Simulation summary

At the GGA-PBE level, sodium bismuth sulfide in R-3m (-0.5% biaxial strain in the (0001) plane) shows an average volume per atom of 24 Å3/atom. According to GGA-PBE, Mg3Zn2O5 in I4/mmm (at 20 GPa) has an average volume per atom of 9 Å3/atom. At the PBE+U level, MgFe3Hg3O8 in C2/m shows an average volume per atom of 13 Å3/atom. According to GGA-PBEsol, InAl2As3 in C222 (-1.6% uniaxial strain along [010]) has an average volume per atom of 24 Å3/atom. According to SevenNet-0 (machine-learned potential), SmPd2Ga2 in I4/mmm has an average volume per atom of 19 Å3/atom. Experiment gives it a volume of 18.52 Å³/atom (298 K, diffraction). According to vdW-DF-C09, Pb2MgSe2Te in P-3m1 (+2.4% uniaxial strain along [0001]) has an average volume per atom of 28 Å3/atom. According to GGA-PBEsol, PtPd2NiSi4 in Pm (at 3 GPa) has an average volume per atom of 14 Å3/atom. At the PBE+U level, Gd2Ir3Ga9 in Cmcm shows an average volume per atom of 17 Å3/atom. At the rigid-ion Morse (force field) level, GeSiO4 in C2 (at 6 GPa) shows an average volume per atom of 14 Å3/atom. According to GGA-PBEsol, Ru3NiCuAl3 in Amm2 (+1% biaxial strain in the (001) plane) has an average volume per atom of 13 Å3/atom. According to rev-vdW-DF2, ReSSe in P-6m2 has an average volume per atom of 19 Å3/atom. According to PET-OMat-S+D3(BJ) (machine-learned potential), ZrHf3O8 in C222 (+2% biaxial strain in the (010) plane) has an average volume per atom of 14 Å3/atom. According to EAM (force field), CoAg2Cu in Pmm2 (at 3 GPa) has an average volume per atom of 14 Å3/atom. At the GGA-PBE level, HfZrN2 in P-6m2 (+1.5% biaxial strain in the (11-20) plane) shows an average volume per atom of 12 Å3/atom. At the PBE+D3 level, InGaAlP3 in P3m1 shows an average volume per atom of 22 Å3/atom. At the revPBE level, titanium nitride bromide in Cmmm (at 6 GPa) shows an average volume per atom of 16 Å3/atom. When TiNBr (Pmmn) at ambient pressure is measured, the volume is 18.26 Å³/atom (diffraction). At the MACE-MPA-0 (machine-learned potential) level, VMnNiSi in F-43m (at 16 GPa) shows an average volume per atom of 11 Å3/atom. At the AM05 level, Cd4SSe3 in Cm (+3% uniaxial strain along [010]) shows an average volume per atom of 28 Å3/atom. According to GGA-PBE, fcc copper has an average volume per atom of 12 Å3/atom. When it is measured, the volume is 11.83 Å³/atom (diffraction). According to PET-MAD-S 1.6 (machine-learned potential), Nb4CN3 in P3m1 has an average volume per atom of 14 Å3/atom. According to optB88-vdW, ZrTi2N3 in Immm (-2% uniaxial strain along [010]) has an average volume per atom of 10 Å3/atom. At the LDA level, InGa3Se2S2 in P3m1 (+1.5% uniaxial strain along [1-100]) shows an average volume per atom of 23 Å3/atom. At the PET-OMat-S (machine-learned potential) level, HfTiSi4 in F222 (at 2.5 GPa) shows an average volume per atom of 15 Å3/atom. At the GGA-PBEsol level, PdTiSi2 in Pmn21 shows an average volume per atom of 15 Å3/atom. At the r²SCAN level, L12 Ni3Fe in Pm-3m shows an average volume per atom of 11 Å3/atom. In the lab, Ni3Fe (Pm-3m) shows a volume of 11.14 Å³/atom (diffraction). At the GGA-PBE level, SnBiSbS4 in I-4m2 (at 3 GPa) shows an average volume per atom of 25 Å3/atom. According to PET-OMat-S (machine-learned potential), Ta4Nb3C7 in R3m (+1% biaxial strain in the (0001) plane) has an average volume per atom of 11 Å3/atom. At the GGA-PBE level, Er4Ni5Ge6 in Cmc21 shows an average volume per atom of 18 Å3/atom. According to LDA, WAg in Cmme has an average volume per atom of 16 Å3/atom. According to PET-OMat-S (machine-learned potential), Hf3ZrN4 in Imm2 (+1% uniaxial strain along [010]) has an average volume per atom of 12 Å3/atom. At the SevenNet-l3i5 (machine-learned potential) level, LaYAl2O6 in I-42m (+0.5% uniaxial strain along [001]) shows an average volume per atom of 11 Å3/atom. At the GFN1-xTB (tight binding) level, Pb4ZnSe5 in I4/mmm shows an average volume per atom of 26 Å3/atom.